{"compound": "MnNi2Zn", "space_group": "Fm-3m, cubic", "method": "DFT-r2SCAN", "real part of the dielectric function at 633 nm": -3.8, "ε2 at 633 nm": 15}
{"compound": "SrMg8Zn4", "space_group": "I4/mmm", "method": "DFT-r2SCAN", "DOS at EF [per eV per atom]": 0.34}
{"compound": "Ga2NiSr", "space_group": "Cmcm, orthorhombic", "method": "DFT-r2SCAN", "enthalpy of formation [eV/atom]": -0.5}
{"compound": "P4Pr3Rb3S16", "space_group": "P-1, triclinic", "method": "r²SCAN+rVV10", "cell volume per atom [A^3/atom]": 27, "experiment": "volume 26.72 Å³/atom (diffraction)"}
{"compound": "Cs2F6RbSm", "space_group": "P2_1/c, monoclinic", "method": "DFT-r2SCAN", "energy spacing of the two uppermost valence bands [eV]": 0.00}
{"compound": "Ce3Li4Se8", "space_group": "R-3m, rhombohedral", "method": "r²SCAN+rVV10 shifted to the HSE06 gap", "n(0)": 2.61, "high-frequency dielectric constant ε∞": 6.79, "index of refraction n for 589 nm light": 3.35, "birefringence in the long-wavelength limit": 0.253, "birefringence (λ = 589 nm)": 0.633, "threshold energy for direct absorption of 1 per micrometer [eV]": 1.88}
{"compound": "Rb2Pt(CN)4", "space_group": "Imma", "method": "DFT-HSE06", "calculated minimum direct band gap [eV]": 3.48, "calculated Eg^SOC [eV]": 3.27, "calculated smallest direct gap including spin–orbit coupling (SOC) [eV]": 3.27}
{"compound": "B6Be5Li8O18", "space_group": "P-1, triclinic", "method": "r²SCAN+SOC", "valence-band spin splitting [meV]": 0.00, "spin-splitting coefficient αVB [eV Å]": 0.00, "energy separation of the spin-split conduction bands [meV]": 0.00, "k-linear conduction-band spin-splitting coefficient [eV Å]": 0.00}